I3 In1 Pb1 (Cmcm) by DFT-PBEsol (remark: without LO-TO splitting) -> ω_max(Γ) 106 cm⁻¹
PbCdSeTe (P3m1) by WC (remark: doubtful: it includes the strain energy of another functional's geometry) -> ΔHf -0.30 eV atom⁻¹
WC-type MoN (P-6m2), +1% uniaxial strain along [1-100] by DFT-PBEsol (remark: without LO-TO splitting) -> ω_max(Γ) 503 cm⁻¹
C8 Si7 Sn1 (P3m1), -1% uniaxial strain parallel to [0001] by MACE-MPA-0+D3(BJ) (machine-learned potential) -> energy relative to the unstrained structure 1.717 meV/atom, uniaxial stress σ (positive in tension) -5.058 GPa
Re1 S1 Se1 (P-6m2) by DFT (LDA) -> DOS within ~0.2 eV of EF 0.866 states/eV per atom
Mo4 Si10 V1 (I4/mmm) by DFT-PBEsol -> DOS within ~0.4 eV of EF 0.206 states/eV per atom
Cl1 O4 P1 Sc4 (C2/m) by SevenNet-l3i5 (machine-learned potential) -> Voigt–Reuss–Hill shear modulus 31.98 GPa, Young's modulus (Voigt–Reuss–Hill average) 84.62 GPa
Ge3 Si11 (R3m) by DFT-PBEsol -> ΔHf 0.01 eV atom⁻¹
Fe1 Si1 (P213), keeping the RuSi lattice by DFT-PBEsol (remark: without LO-TO splitting) -> ω_max(Γ) 350 cm⁻¹ [experiment: unstrained Fe1 Si1 (cubic, P213): highest zone-centre phonon 466 cm⁻¹ (single crystal, 20 K, infrared reflectivity with Kramers-Kronig analysis)]
BaSrHfZrO6 (P2/m), at 6 GPa by RPBE (remark: doubtful) -> hole conductivity effective mass (directional harmonic mean) 1.473 m0
F12 Li2 Ti1 W1 (R-3m), (0001)-plane biaxial strain: -1.5% by PBE+D3(BJ) (remark: doubtful) -> hole conductivity effective mass (directional harmonic mean) 5.657 m0
scheelite SrWO4, at 5 GPa by rev-vdW-DF2 (remark: doubtful) -> electron effective mass m* 3.08 m0
Ag9 Au1 Ge1 In1 (Pm), keeping the AuAg9InSn lattice by DFT-PBEsol -> average nearest-neighbour interatomic distance 2.885 Å, average of the 12 shortest interatomic distances from the Ge site 2.905 Å
brookite TiO2 (Pbca), +1% (001) biaxial strain, out-of-plane dimension fixed by RPBE -> calculated Eg^dir 2.356 eV [experiment: unstrained TiO2 (brookite, Pbca): band gap 3.14 eV]
As2 Mn4 P1 (Cmcm) by DFT-PBE -> ΔHf -0.27 eV atom⁻¹
Ga2STe2, sheet by HSE03 -> calculated band gap Eg 0.00 eV